Task: estimate the DFT-r2SCAN result for an isolated Zr impurity in A15 Nb3Si.
Answer: Zr solution enthalpy -0.40 eV, solution energy of Zr referenced to its chemical potential at saturation 0.06 eV and Zr solute misfit volume ΔV 8.9 Å³

Q: What does DFT-r2SCAN give for Mg2CdO3 (space group Immm, #71)?
A: The total magnetic moment per atom is 0.00 μB per atom.

Q: What does DFT-r2SCAN give for CuHf3N2 (space group P6_3/mmc, #194)?
A: The formation energy from the elements is -1.23 eV/atom.

Task: estimate the r²SCAN+rVV10 result for a neutral missing magnesium atom (VMg) in alpha-magnesium silver antimonide (Mg-rich).
Answer: ΔEf 1.11 eV

Task: estimate the DFT-r2SCAN result for MnNb8Mo3O32 (space group P1).
Answer: bulk modulus K 132 GPa

Task: estimate the DFT-r2SCAN result for MnCoGe (space group Pnma).
Answer: largest atom-resolved magnetic moment 3.54 μB, net magnetization 1.20 T, Fermi-level spin polarization magnitude 85 % and FM stabilisation energy against the most favourable competing order 52 meV per magnetic atom
Experiment gives it an ordered moment of 3.54 μB (for Mn, 1.2 K, neutron powder diffraction) and a saturation moment per atom of 1.387 μB (polycrystal, 5 K, SQUID magnetometry).

Task: estimate the DFT-r2SCAN result for a (11-22)-oriented surface of tricopper arsenide (Cu3As) (space group P6_3/mmc, #194).
Answer: surface energy σ 0.81 J m-2

Q: What does DFT-r2SCAN give for Cu2HgSnTe4 (space group I-42m)?
A: The shear modulus is 20 GPa and the Young's modulus of elasticity is 54 GPa.

Q: What does DFT-r2SCAN give for LaNi2Al3 (space group Cmcm)?
A: The theoretical density is 5.54 g cm⁻³, the energy relative to competing phases is -22 meV/atom, the cohesive energy per atom is 4.66 eV/atom and the total DOS at the Fermi energy is 0.42 per eV per atom.

Task: estimate the r²SCANh result for chalcopyrite copper gallium diselenide.
Answer: computed band gap Eg 1.27 eV
Experimentally, it has a band gap of 1.68 eV (chalcopyrite).

Task: estimate the DFT-r2SCAN result for a (001)-oriented surface of Hf3Ag4Ga4 (space group Immm, #71).
Answer: surface energy σ 1.39 J m-2

Task: estimate the RPBE result for a (100)-oriented surface of Li5GeP3 (space group C2/c, #15).
Answer: H adsorption energy (RPBE) -0.06 eV, S adsorption energy (RPBE) -0.57 eV and RPBE adsorption energy difference E_ads(H) − E_ads(S) 0.51 eV

Q: What does DFT-r2SCAN give for Pr2NiIr3 (space group R-3m, #166)?
A: The formation energy from the elements is -0.63 eV/atom.

Task: estimate the r²SCAN+rVV10 result for Cd8Zn3IrTe12 (space group P1, #1).
Answer: shear modulus 16 GPa and Young's modulus of elasticity 44 GPa

Q: What does DFT-HSE06 give for MgCd2ZnTe4 (space group I-4)?
A: The computed smallest direct gap is 2.05 eV, the bandgap calculated with spin–orbit coupling (SOC) is 1.75 eV, the theoretical density is 5.13 g cm⁻³ and the energy relative to competing phases is 6 meV/atom.

Q: What does r²SCAN+rVV10 give for Au(SeO3)Br (space group P-1, #2)?
A: The computed smallest direct gap is 1.40 eV.

Q: What does DFT-r2SCAN give for CsCr5S8 (space group C2/m, #12)?
A: The largest atom-resolved magnetic moment is 2.75 μB, the net magnetization is 0.00 T and the FM stabilisation energy against the most favourable competing order is -13 meV per magnetic atom.

Task: estimate the DFT-r2SCAN result for a (210)-oriented surface of ZnIn2GeN4 (space group Pmn2_1, #31).
Answer: surface energy σ 1.53 J m-2

Q: What does DFT-r2SCAN give for Zr3NiB3 (space group Cmcm, #63)?
A: The bulk modulus K is 180 GPa.

Task: estimate the rev-vdW-DF2 result for 3R-niobium disulfide (space group R3m, #160).
Answer: average volume per atom 19.3 A^3/atom

Task: estimate the DD-RSH-CAM result for wollastonite (calcium metasilicate) (space group P-1, #2).
Answer: computed DD-RSH-CAM minimum direct gap minus fundamental gap 0.16 eV

Task: estimate the DFT-r2SCAN result for LaPdCuSi2 (space group I-4m2, #119).
Answer: total magnetic moment per atom 0.00 μB per atom

Task: estimate the HSE06 with spin-orbit coupling result for CuCd2GaSe4 (space group I-42m, #121).
Answer: computed band gap Eg 1.25 eV

Q: What does r²SCAN+rVV10 give for lutetium tritelluride (LuTe3) (space group Cmcm, #63)?
A: The computed band gap Eg is 0.00 eV.